Calculated properties

When Sc4GeTe4 [P21/m] is calculated with r²SCAN+rVV10, the E_f is -1.29 eV atom⁻¹.

When LuSiO2(BO3) [P21/c] is calculated with r2SCAN, the E_f is -3.12 eV atom⁻¹.

We ran r²SCAN+rVV10 on tetragonal MnBa2O3I [P4/nmm, #129] and found that its E_f is -2.52 eV atom⁻¹.

We ran r²SCAN+rVV10 on CaLu2Te4 [R-3m] and found that its E_f is -1.60 eV atom⁻¹.

Experiment gives SnPt (P63/mmc) a formation enthalpy of -117 kJ/mol (give or take 0.022, at 298 K, by direct calorimetry). We ran r²SCAN+rVV10 on cubic SnPt [Pm-3m, #221] and found that its E_f is -0.19 eV atom⁻¹.

When Co6Ge2B [Amm2] is calculated with r2SCAN, the E_f is -0.03 eV atom⁻¹.

When triclinic U2Tl7NaO10 [P1, #1] is calculated with r²SCANh, the E_f is -1.91 eV atom⁻¹.

We ran r2SCAN on CsCoGa4Sb2 [P4/mmm] and found that its E_f is -0.23 eV atom⁻¹.